Computed values

* C$_2$Cl$_2$FNS (P2$_1$2$_1$2$_1$), +3.6% (001) biaxial strain: HSEsol theoretical minimum direct band gap 5.165 eV
* ZnBi$_2$S$_4$ (P-3m1): PBEsol+D3(BJ) theoretical minimum direct band gap 0.695 eV
* W$_2$N$_3$Cl$_3$ (Pm): OFR2 theoretical minimum direct band gap 1.179 eV
* ThSeF$_2$ (Pmmn): HSE06 theoretical minimum direct band gap 3.451 eV, harmonic average of the effective mass of holes over crystal directions 0.494 m0
* Sr2TaNO3 (Immm), +1.5% biaxial strain in the (001) plane: RS-DDH theoretical minimum direct band gap 1.857 eV
* SrCaTi$_2$O$_6$ (I-42m), in the unit cell of SrCaHf$_2$O$_6$: PBEsol theoretical minimum direct band gap 1.823 eV
* AgGa$_2$PSe$_2$ (I-4m2): HSEsol theoretical minimum direct band gap 1.199 eV, optical transition energy (median) 5.431 eV
* C$_3$H$_9$In (P4$_2$/n), under 1.5 GPa: DD-r²SCANH+SOC theoretical minimum direct band gap 6.153 eV
* copper(I) azide (I4$_1$/amd): r²SCAN+rVV10 theoretical minimum direct band gap 1.050 eV; vs experimental value: CuN3 (I41/a): band gap 4.17 eV
* PbCd$_2$STe$_2$ (Imm2), (001) biaxial strain, ε$_∥$ = +1.5%, ε$_⊥$ = 0: LDA theoretical minimum direct band gap 1.050 eV
* Cs$_2$BaO$_2$ (P-1): HSE06 theoretical minimum direct band gap 2.326 eV
* K5AuAs2 (R-3m): HSE06 theoretical minimum direct band gap 1.563 eV, polycrystalline shear modulus in the Voigt-Reuss-Hill approximation 8.33 GPa, Young's modulus (Voigt–Reuss–Hill average) 21.94 GPa, C$_{11}$ 35.82 GPa, C$_{12}$ 16.93 GPa, C$_{13}$ 6.05 GPa
* Rb$_2$CsYF$_6$ (Fm-3m): B3LYP theoretical minimum direct band gap 7.508 eV, optical transition energy (median) 16.01 eV
* ZrSe$_2$O$_6$ (P-3m1), +3% (0001) biaxial strain: DSH theoretical minimum direct band gap 6.716 eV
* K$_3$AuSn$_4$ (Pmmn), under 1 GPa: HSE06 theoretical minimum direct band gap 0.966 eV
* CaTiO3 (I4/m): PBEsol theoretical minimum direct band gap 3.688 eV; vs experimental value: CaTiO3 (orthorhombic perovskite, Pnma): smallest direct gap 3.5 eV (Gamma-Gamma, approximate)
* zircon-type lutetium orthovanadate, under uniaxial strain of +0.5% in the [110] direction: HSE06 theoretical minimum direct band gap 4.446 eV; vs experimental value: unstrained LuVO4 (I41/amd): band gap 3.8 eV (single crystal)
* RbY2TlSe4 (P-6m2): r²SCANh theoretical minimum direct band gap 3.561 eV
* W$_2$Mo$_2$SeTe$_7$ (P3m1): r²SCAN+rVV10 theoretical minimum direct band gap 0.567 eV
* Rb$_2$SbSeCl$_5$ (I4mm), +2.25% shear, axes [110] and [001]: HSE06 theoretical minimum direct band gap 1.182 eV, E$_{strained}$ − E$_{unstrained}$ 0.319 meV/atom, shearing stress 0.138 GPa
* C$_2$H$_2$Cl$_4$ (P2$_1$/c): GW (G0W0 from r²SCAN) theoretical minimum direct band gap 8.619 eV
* ZrO2 (Pca21), +4.5% shear strain between [010] and [100]: HSE06 theoretical minimum direct band gap 5.694 eV, E$_{strained}$ − E$_{unstrained}$ 8.825 meV/atom, shearing stress 5.474 GPa; vs experimental value: unstrained ZrO2 (monoclinic, P21/c): smallest direct gap 5.3 eV (electron energy loss spectroscopy)
* RhBiSe (P2$_1$3), under 6 GPa: B3PW91 theoretical minimum direct band gap 1.695 eV, optical transition energy (median) 3.334 eV
* ZnGa2GeO6 (R3), on the lattice of ZnIn2GeO6: sX-LDA theoretical minimum direct band gap 3.461 eV